Computed values

Task: estimate the DFT-r2SCAN result for kiddcreekite Cu$_{6}$SnWS$_{8}$.
Answer: hole polaron effective mass 1.2 m0

When KLaTiO4 (P4/nmm) is measured, the band gap is 4.09 eV (powder).
Task: estimate the GW (G0W0 from r²SCAN) result for layered perovskite KLaTiO$_{4}$.
Answer: calculated VBM–CBM gap 4.5 eV

Q: What does DFT-r2SCAN give for copper tungsten oxide (Cu$_{2}$WO$_{4}$) (P$\bar{1}$) (T = 300 K)?
A: The four-phonon percentage of the total scattering rate of heat-carrying phonons is 13.

Task: estimate the DFT-r2SCAN result for TaNbRhAu (P4mm).
Answer: EFG V$_{zz}$ (Au) -10.7 ×10²¹ V/m² and asymmetry parameter of the electric field gradient at Au 0.00